DFT results

- Be2SnPbAs4 in No. 82: PBEsol (remark: doubtful: the gap is so narrow that the bands may be crossed or inverted) calculated smallest direct gap 0.269 eV
- C10H14MgN4O8 in No. 2, P = 3 GPa: HSE06+D3 calculated smallest direct gap 4.680 eV
- LaY3Hf4O14 in R-3m, -0.5% biaxial strain in the (0001) plane: HSE06 calculated smallest direct gap 5.221 eV, strain energy 0.839 meV/atom, average in-plane stress (σxx + σyy)/2 (tensile > 0) -1.846 GPa
- C6H10INO2 in No. 2: LDA calculated smallest direct gap 3.657 eV
- AlB3N4 in No. 44: HSE06@PBE calculated smallest direct gap 4.322 eV
- C8H2Cl4O4 in No. 12, P = 1.5 GPa: HSE06+D3 calculated smallest direct gap 4.566 eV
- Si2CN4 in No. 41, uniaxial strain ε = -1% along [010]: GFN1-xTB (tight binding) calculated smallest direct gap 4.109 eV
- PtSnSe3 in No. 12, strained +1.8% in shear between [100] and [010]: vdW-DF-C09 calculated smallest direct gap 0.827 eV
- SO3 in No. 14, +3% equibiaxial strain in (001): SCAN calculated smallest direct gap 6.006 eV
- CaPb2Zr3O9 in No. 65, P = 4.5 GPa: HSE06 calculated smallest direct gap 4.239 eV
- Hg2Mg3SSe4 in No. 160: r2SCAN calculated smallest direct gap 0.534 eV
- CsSn2Br5 in No. 140: HSE06 calculated smallest direct gap 3.355 eV; vs measured: band gap = 3.3 eV (powder, diffuse reflectance)
- Ba2Sr2TiGeS8 in No. 6, in the unit cell of Ba2Sr2PbGeS8: HSE06 calculated smallest direct gap 3.306 eV
- NaCuBrI in No. 156, in the unit cell of AgCuBrI: HSE06 calculated smallest direct gap 2.971 eV
- Cu2AlGaSe4 in I-4: HSE06 calculated smallest direct gap 1.817 eV, optical transition energy (median) 6.224 eV
- sphalerite ZnTe, strained +2.25% in shear between [110] and [001]: HSE06 calculated smallest direct gap 2.069 eV, directional harmonic mean hole mass ⟨1/mh*⟩⁻¹ 0.234 m₀, strain energy 0.988 meV/atom, σ_shear 0.705 GPa; vs measured: unstrained ZnTe (F-43m): band gap = 2.39 eV (2 K); unstrained ZnTe (zinc blende, F-43m): hole mass = 0.6 m_e (single value)